Calculated properties

We ran HSE06 hybrid DFT on hexagonal HfN2Sr (P6_3/mmc) and found that its calculated VBM–CBM gap is 1.45 eV.
When orthorhombic ClCrI (Pmmn) is calculated with HSE06 hybrid DFT, the calculated VBM–CBM gap is 3.22 eV.
We ran HSEsol on orthorhombic Al2HfO5 (Cmcm) and found that its calculated VBM–CBM gap is 6.81 eV.
When triclinic Cd2F7Pm (P-1) (start: r²SCAN) is calculated with GW (G0W0@r²SCAN) (remark: 4f levels left out), the calculated VBM–CBM gap is 6.85 eV.
When cubic Al5O12Sc3 (Ia-3d) is calculated with HSE06 hybrid DFT, the calculated VBM–CBM gap is 5.84 eV.
We ran HSE06 hybrid DFT on tetragonal Dy2Mo3O12 (P-42_1m) (remark: 4f levels left out) and found that its calculated VBM–CBM gap is 5.02 eV.
When La2BiO2 (P21/c) is calculated with HSE06 with spin-orbit coupling, the calculated VBM–CBM gap is 0.30 eV.
When monoclinic IrO4Sr (C2/c) is calculated with r2SCAN meta-GGA, the calculated VBM–CBM gap is 0.75 eV.
When Cs6Sc8O15 (C2/m) is calculated with DFT-LDA, the calculated VBM–CBM gap is 2.87 eV.
We ran r2SCAN meta-GGA on tetragonal CLaSi2W2 (P4/mmm) and found that its calculated VBM–CBM gap is 0.00 eV.
We ran DD-r²SCANH with spin-orbit coupling on chalcopyrite copper gallium sulfide and found that its calculated VBM–CBM gap is 2.22 eV. In the lab, it shows a band gap of 2.5 eV (10 K, free-exciton photoluminescence).
We ran HSE06 hybrid DFT on orthorhombic BaIn2O4 (Pnma) and found that its calculated VBM–CBM gap is 3.36 eV. As measured, BaIn2O4 (monoclinic, P21/c) has a band gap of 2.8 eV (powder, diffuse reflectance).
When Cu2ZnSiTe4 (Pmn21) is calculated with HSE06 hybrid DFT, the calculated VBM–CBM gap is 1.17 eV. Experiment gives Cu2ZnSiTe4 (tetragonal, I-42m) a band gap of 1.47 eV.
We ran G0W0 with spin-orbit coupling on cubic Cs4Se3Zn (P2_13) and found that its calculated VBM–CBM gap is 3.96 eV.
We ran HSE06 hybrid DFT on AgAl(AsO4)F (C2/c) and found that its calculated VBM–CBM gap is 3.61 eV.
When orthorhombic Rb2O2 (rubidium peroxide) (Immm) is calculated with an optimally tuned hybrid with spin-orbit coupling, the calculated VBM–CBM gap is 5.34 eV.
We ran HSE06+D3 on monoclinic PdPt17S36 (P2/m) and found that its calculated VBM–CBM gap is 0.43 eV.
We ran HSE06 hybrid DFT on wurtzite aluminum antimonide and found that its calculated VBM–CBM gap is 1.62 eV. Experimentally, AlSb (phase not stated) has a band gap of 1.6 eV (indirect, approximate absorption edge, optical absorption).
When thortveitite-type Ca2As2O7 (C2/m) is calculated with HSE06 hybrid DFT, the calculated VBM–CBM gap is 5.71 eV.
We ran r2SCAN meta-GGA on tetragonal AlBeCuHgTe4 (I-4) and found that its calculated VBM–CBM gap is 1.25 eV.
When tetragonal ordered Mg0.25Zn0.75O (I-42m) is calculated with HSE06 hybrid DFT, the calculated VBM–CBM gap is 3.10 eV. In the lab, Mg0.25Zn0.75O (alloy, P63mc) shows a band gap of 3.83 eV (film, optical absorption).
We ran G0W0 with spin-orbit coupling on rhombohedral GaSe2Y (R-3m) and found that its calculated VBM–CBM gap is 1.77 eV.
When monoclinic BeP2 (beryllium diphosphide) (C2/c) is calculated with HSE06 hybrid DFT, the calculated VBM–CBM gap is 1.56 eV.
We ran HSE06 hybrid DFT on rhombohedral Gd2O2Se3V2 (R-3m) and found that its calculated VBM–CBM gap is 2.61 eV.